crystal & space group & method & result & experiment \\
\hline
CaCr2O4 & Pnma & r2SCAN+U & compression modulus 194 GPa & bulk modulus = 183 GPa (295 K, synchrotron X-ray diffraction to 16.2 GPa) \\
La2GeSe & Pmmn & r2SCAN+rVV10 & bulk resistivity times mean free path along the axis where the product is largest 178 ×10⁻¹⁶ Ω m² & - \\
Co₆Ga₂Zr₃ & Im3̄m & r2SCAN & mean Bader basin volume V_Bader of Zr 16.2 Å3; mean Bader basin volume V_Bader of Co 13.1 Å3; mean Bader basin volume V_Bader of Ga 15.6 Å3 & - \\
Au₂Pd₉V & P4/mmm & r2SCAN & shortest Pd–Pd distance 2.70 angstrom; first-neighbor distance r(V–Pd) 2.70 angstrom; first-neighbor distance r(Pd–Au) 2.78 angstrom & - \\
Pt₂ScSr & R3̄m & r2SCAN & Sr 4d contribution to N(EF) in states per eV per Sr atom 0.36; Sc 3d contribution to N(EF) in states per eV per Sc atom 0.67; Pt 5d contribution to N(EF) in states per eV per Pt atom 0.11 & - \\
Ag₄AlAu₅ & P4/mmm & r2SCAN & imaginary part of the interband dielectric function at 0.5 eV 95; imaginary part of the interband dielectric function at 0.75 eV 53; imaginary part of the interband dielectric function at 1 eV 25; imaginary part of the interband dielectric function at 1.25 eV 14; imaginary part of the interband dielectric function at 1.5 eV 13; imaginary part of the interband dielectric function at 2 eV 8.1 & - \\
LaN₂OTa & P2₁/c & HSE06 & theoretical smallest direct gap 2.52 eV; theoretical band gap including spin-orbit coupling 2.24 eV; theoretical minimum direct band gap with spin-orbit coupling 2.47 eV & LaN2OTa (alloy, Imma): band gap = 2.0 eV (optical measurement); LaN2OTa (perovskite): optical gap = 2.0 eV (powder, 298 K, diffuse reflectance onset) \\
Ag₂CuIn₃La₃ & P6̄2m & r2SCAN & hyperbolic bandwidth 0.00 eV; mean interband ε″ (800–2500 nm) 39 & - \\
NbFe8Al3 & P3m1 & r2SCAN & net magnetic moment μ 1.40 μB per atom & - \\
AsBr₆NaRb₂ & P2₁/c & r2SCAN+rVV10 & me* 0.69 mₑ & - \\
NbPdRb₂S₄ & Fddd & r2SCAN+rVV10 & effective hole mass parallel to a 2.5 mₑ; mh* (∥ c) 2.7 mₑ; hole effective mass along the b axis 6.6 mₑ & - \\
Ag₅In₂Mg & I4/mmm & r2SCAN & mean Bader basin volume V_Bader of Mg 6.4 Å3; mean Bader basin volume V_Bader of Ag 20.4 Å3; mean Bader basin volume V_Bader of In 20.4 Å3 & - \\
Cs₂F₁₂KV₃ & P1̄ & r2SCAN+U & elastic constant C44 22.7 GPa; elastic constant C55 20.6 GPa; elastic constant C66 21.9 GPa; elastic constant C14 -0.1 GPa; elastic constant C15 3.8 GPa; elastic constant C16 3.3 GPa & - \\
AgCuOTe & P4/nmm & r2SCAN & first-neighbor distance r(Cu–O) 1.93 angstrom; first-neighbor distance r(Ag–Te) 2.90 angstrom & - \\
Au₂BiGa & Pmmn & r2SCAN & average QTAIM charge of Au -0.57 e; average QTAIM charge of Ga 0.71 e; average QTAIM charge of Bi 0.44 e & - \\
CsCdPuTe3 & Cmcm & r2SCAN+rVV10 & cell volume per atom 37.9 Å3/atom & - \\